{"compound": "K4BaU3O12", "space_group": "Im-3m", "method": "r2SCAN+rVV10", "net moment [μB per atom]": 0.00}
{"compound": "hexagonal Pt2SbTe2", "space_group": "P6_3/mmc, No. 194", "method": "r2SCAN meta-GGA", "net moment [μB per atom]": 0.00}
{"compound": "rhombohedral NaYbS2", "space_group": "R-3m, No. 166", "method": "r2SCAN meta-GGA", "net moment [μB per atom]": 0.00, "lab value": "saturation moment per atom 0.4 μB (in a saturating field, in the basal plane, high-field magnetization)"}
{"compound": "trigonal Ca2Si3", "space_group": "P3m1, No. 156", "method": "r2SCAN meta-GGA", "net moment [μB per atom]": 0.00}
{"compound": "lutetium aluminum gallium garnet (Lu3Ga3Al2O12)", "method": "HSE06 hybrid DFT", "net moment [μB per atom]": 0.00}
{"compound": "rutile-type cobalt difluoride", "method": "r2SCAN+U", "net moment [μB per atom]": 0.00}
{"compound": "rhombohedral Ni3In2S2", "space_group": "R-3m, No. 166", "method": "r2SCAN meta-GGA", "net moment [μB per atom]": 0.00}
{"compound": "Cs2RbMnCl6", "space_group": "P-1", "method": "r2SCAN+rVV10", "remark": "the magnetic order is undecided", "net moment [μB per atom]": 0.40}